Simulation summary

Compound, Space group, System, measured, Functional, Remark, Result
gallium monotelluride (GaTe), -, two-dimensional crystal, -, DFT (LDA), without LO-TO splitting, ω_max(Γ) 292 cm^-1
ordered Mg0.375Zn0.625Te, Pm, -, -, DFT (PBE), -, average volume per atom 32.9 A^3/atom
Ge1 Pt3 Si3 Ti1, Pm, uniaxially strained by -1% along [010], -, DFT (PBEsol), -, "near-Fermi-level density of states (DOS, window half-width ≈ 0.2 eV) 0.564 states/eV per atom"
rock-salt AgCl, Fm-3m, +2.25% shear strain between [110] and [001], "unstrained AgCl (Fm-3m): smallest direct gap 5.1 eV (roughly, at an unstated temperature, from the absorption edge)", PBEsol0, -, calculated min. direct gap 4.649 eV